formula  space group  theory  calculated energy band gap [eV]  lab value
Zr4NbHgCdTlB8  P3m1, no. 156  DFT-PBEsol  0.0  -
Li4GeSiO6  Pmn2_1, no. 31  evGW0  8.3  -
Cu2Nb8O21  C2/m  DFT-r2SCAN  1.0  band gap 1.65 eV (powder, UV-vis diffuse reflectance)
Ag2CdSnSe2S2  P2_1, no. 4  DFT-HSE06  1.2  -
Zn4Ti3O10  C2/c, no. 15  DFT-HSE06  4.0  -
NaZr2TaC2S2  R-3m  DFT-r2SCAN  0.0  -
HfRh6Ga5  Cmmm  DFT-r2SCAN  0.0  -
Cd2Zn4(NH2)3F9  Cmc2_1, no. 36  DFT-HSE06  4.2  -
Pb5Hf4ZrO15  R3c, no. 161  r2SCANh  4.2  -
Li4HgCdSn2S8  Pm, no. 6  DFT-HSE06  2.8  -
Na8Mg2In4SnGeTeSe4S11  P1, no. 1  DFT-HSE06  2.8  -
CsH (cesium hydride)  Pm-3m, no. 221  DFT-HSE06  3.6  CsH (Fm-3m): band gap 4.4 eV (at zero pressure)
SrTa2O6  I4/mmm  DFT-HSE06  3.7  SrTa2O6 (orthorhombic, Pnma): band gap 4.4 eV
Li4GaAl3O8  R-3m, no. 166  an optimally tuned hybrid with spin-orbit coupling  9.1  -
BeCdGe2P4  I-4, no. 82  DFT-HSE06  1.7  -
CsLiTe  P4/nmm, no. 129  DFT-HSE06  3.0  -